DFT results

Task: estimate the r2SCAN result for Ruddlesden-Popper Sr2TiO4 (-3% (001) biaxial strain).
Answer: V/N 13.1 Å³ per atom
Experiment gives unstrained Sr2TiO4 (I4/mmm) a volume of 13.58 Å³/atom (diffraction).

Q: What does MACE-MPA-0 (machine-learned potential) give for rhombohedral GeTe (at 2 GPa)?
A: The V/N is 26.6 Å³ per atom.
Experimentally, GeTe (Fm-3m) at ambient pressure has a volume of 27.27 Å³/atom (diffraction).

Task: estimate the PBEsol result for Pt (Fm-3m) (+4.5% uniaxial strain along [110]).
Answer: V/N 15.1 Å³ per atom
Experiment gives unstrained Pt (Fm-3m) a volume of 15.08 Å³/atom (diffraction).

Q: What does TPSS give for cuprite (Cu2O)?
A: The V/N is 13.1 Å³ per atom.
Measurements on it find a volume of 12.96 Å³/atom (diffraction).

Q: What does rSCAN give for InAl2P2Sb (I-4m2)?
A: The V/N is 24.9 Å³ per atom.

Task: estimate the PET-OMat-S+D3(BJ) (machine-learned potential) result for AlBNP (P3m1) (at 8 GPa).
Answer: V/N 10.9 Å³ per atom

Q: What does GFN1-xTB (tight binding) give for GeC (R-3m)?
A: The V/N is 12.9 Å³ per atom.

Q: What does PW91 give for cooperite (PtS) (at 16 GPa)?
A: The V/N is 17.2 Å³ per atom.
In experiments on PtS (P42/mmc) at ambient pressure, the volume is 18.36 Å³/atom (diffraction).

Q: What does PBE+D3(BJ) give for cubic SrCl2?
A: The V/N is 28.5 Å³ per atom.
Experiment gives SrCl2 (Fm-3m) a volume of 28.23 Å³/atom (diffraction).

Task: estimate the r2SCAN result for Zr3NbN4 (Pm-3m).
Answer: V/N 11.7 Å³ per atom

Task: estimate the r2SCAN result for wurtzite SiGe (+2.4% (0001) biaxial strain).
Answer: V/N 22.2 Å³ per atom

Task: estimate the PBE+D3(BJ) result for rock-salt LaS.
Answer: V/N 24.7 Å³ per atom
In the lab, it shows a volume of 24.24 Å³/atom (diffraction).

Task: estimate the PBEsol result for 211 MAX phase Nb2AlC (+3.6% strain applied along the [0001] axis).
Answer: V/N 14.6 Å³ per atom

Task: estimate the PBEsol result for hcp Zn (P63/mmc) (+4.5% biaxial strain in the (11-20) plane).
Answer: V/N 15.3 Å³ per atom
When unstrained Zn (P63/mmc) is measured, the volume is 15.21 Å³/atom (diffraction).

Q: What does RPBE give for LiNO3 (R-3c)?
A: The V/N is 10.9 Å³ per atom.

Task: estimate the PET-OMAD-S+D3(BJ) (machine-learned potential) result for ScAlN2 (R-3m) (-0.8% (0001) biaxial strain).
Answer: V/N 9.4 Å³ per atom

Q: What does PBEsol give for Rb2PdC2 (P-3m1)?
A: The V/N is 25.8 Å³ per atom.
Experiment gives Rb2PdC2 (P-3m1) a volume of 26.30 Å³/atom (diffraction).

Task: estimate the LDA result for K3Li (Fm-3m).
Answer: V/N 50.1 Å³ per atom

Task: estimate the r2SCAN result for fluorite-type LuH2 (Fm-3m).
Answer: V/N 10.4 Å³ per atom
Experiment gives it a volume of 10.62 Å³/atom (diffraction).

Task: estimate the optB88-vdW result for K2MgI4 (I4/mmm).
Answer: V/N 40.5 Å³ per atom

Q: What does PBEsol give for TiZrVC2 (R3m)?
A: The V/N is 12.2 Å³ per atom.

Q: What does r2SCAN give for Ti2AlN (P63/mmc)?
A: The V/N is 13.1 Å³ per atom.

Task: estimate the SCAN result for LuYO3 (P3m1).
Answer: V/N 13.0 Å³ per atom

Task: estimate the PET-OMAD-S (machine-learned potential) result for Pb3Se2Te (P-3m1).
Answer: V/N 30.0 Å³ per atom